compound	space group	system	measured	functional	remark	result
ordered Mg0.5Zn0.5O	R3m, #160	+1.5% biaxial strain in the (0001) plane	-	DFT-LDA	-	strain energy per atom 4.264 meV/atom; average in-plane stress (tensile positive) 3.887 GPa
L12 ScPd3	Pm-3m	-	-	DFT-LDA	without LO-TO splitting	ω_max(Γ) 223 cm^-1
strontiofluorite (SrF2)	-	-	bulk modulus = 74 GPa	DFT-LDA	-	bulk elastic modulus 85 GPa
SnSi5	I-4m2, #119	-3% biaxial strain in the (001) plane	-	DFT (r2SCAN)	-	average volume per atom 21 A^3/atom
rhombohedral YOF	R-3m	at 10 GPa	YOF (R-3m) at ambient pressure: volume = 13.10 Å³/atom (diffraction)	DFT (r2SCAN)	-	average volume per atom 12 A^3/atom
3C-SiC	-	-0.8% uniaxial strain along [110]	unstrained SiC (F-43m): volume = 10.35 Å³/atom (diffraction)	DFT (r2SCAN)	-	average volume per atom 10 A^3/atom
antifluorite Li2Se	-	-	volume = 18.05 Å³/atom (diffraction)	DFT-LDA	-	average volume per atom 17 A^3/atom
TaRe	P4/nmm	-	-	DFT (PBEsol)	-	bulk resistivity at room temperature 21 micro-ohm cm
delafossite CuAlO2	R-3m	+1.5% uniaxial strain along [11-20]	unstrained CuAlO2 (delafossite, R-3m): thermal conductivity = 3.5 W/(m K) (298 K, bulk material)	DFT (PBEsol)	-	lowest q = 0 optical phonon frequency ν_opt (minus sign if imaginary) 152.8 cm^-1; mean phonon thermal conductivity κph at a temperature of 300 K 55.86 W/(m·K); κph(300 K) perpendicular to the c axis 49.88 W/(m·K); lattice thermal conductivity parallel to c (300 K) 67.80 W/(m·K); directionally averaged lattice thermal conductivity at room temperature without isotope scattering 56.63 W/(m·K)
Be2AlRh3	P-3m1	-	-	DFT (PBEsol)	-	bulk elastic modulus 220 GPa
α-quartz SiO2	P3121	-0.5% biaxial strain in the (0001) plane	unstrained SiO2 (P3221): volume = 12.58 Å³/atom (298 K, diffraction)	non-SCC DFTB (tight binding)	-	average volume per atom 12 A^3/atom
hexagonal WC	P-6m2	+3% biaxial strain in the (0001) plane	-	DFT (PBE)	-	near-Fermi-level density of states (DOS, window half-width ≈ 0.2 eV) 0.172 states/eV per atom; mean Fermi speed 4.856 10⁵ m/s; direction-averaged ωp 3.196 eV; bare in-plane plasma frequency ωp,ab 3.451 eV; Drude ħω_p (c-axis component) 2.614 eV; direction-averaged ρλ 24.77 10⁻¹⁶ Ω m²
hexagonal NiSb	-	-	-	DFT (PBEsol)	-	near-Fermi-level density of states (DOS, window half-width ≈ 0.2 eV) 0.509 states/eV per atom; mean Fermi speed 6.133 10⁵ m/s; direction-averaged ωp 6.424 eV; bare in-plane plasma frequency ωp,ab 6.612 eV; Drude ħω_p (c-axis component) 6.029 eV; direction-averaged ρλ 9.549 10⁻¹⁶ Ω m²
TiNbCu2	P-6m2, #187	-	-	DFT (PBEsol)	doubtful: the cell is unstable against strain in DFT	C11 133.5 GPa; C12 194.5 GPa; C13 94.72 GPa; C33 260.9 GPa; C44 48.63 GPa
bcc Li	-	-1.6% biaxial strain in the (001) plane	-	rev-vdW-DF2	-	(ρλ)_ab 9.451 10⁻¹⁶ Ω m²; c-axis resistivity–mean free path product 9.509 10⁻¹⁶ Ω m²; strain energy per atom -0.158 meV/atom; average in-plane stress (tensile positive) -0.013 GPa
TiRu3	I4/mmm	-	-	DFT (PBEsol)	-	formation enthalpy -0.2 eV atom⁻¹
AgRu3	I4/mmm, #139	-	-	DFT (PBEsol)	-	theoretical E_gap 0.0 eV
tetragonal PbTiO3	-	-2.4% biaxial strain in the (001) plane	unstrained PbTiO3 (P4mm): volume = 12.68 Å³/atom (298 K, diffraction)	PBE+U	-	average volume per atom 14 A^3/atom
Heusler NbNi2Ga	Fm-3m	-	-	DFT-LDA	-	near-Fermi-level density of states (DOS, window half-width ≈ 0.2 eV) 0.581 states/eV per atom; mean Fermi speed 3.387 10⁵ m/s
fluorite CdF2	-	-	electron mass = 0.4 m_e	WC	-	me* 0.37 m_e
Nb2AlC	P6_3/mmc, #194	on the lattice of Nb2SC	-	AM05	-	near-Fermi-level density of states (DOS, window half-width ≈ 0.2 eV) 0.325 states/eV per atom
ordered Ge0.5Si0.5O2	I-4, #82	-	-	DFT (r2SCAN)	doubtful	hole conductivity effective mass (directional harmonic mean) 5.665 m_e
CaGaSnH	P3m1	-	volume = 20.68 Å³/atom (diffraction)	DFT (PBEsol)	-	average volume per atom 20 A^3/atom
CdTe	-	-3% uniaxial strain along [001]	-	Stillinger-Weber (force field)	-	strain energy per atom 3.128 meV/atom; longitudinal stress in uniaxial tension (+) or compression (−) -0.952 GPa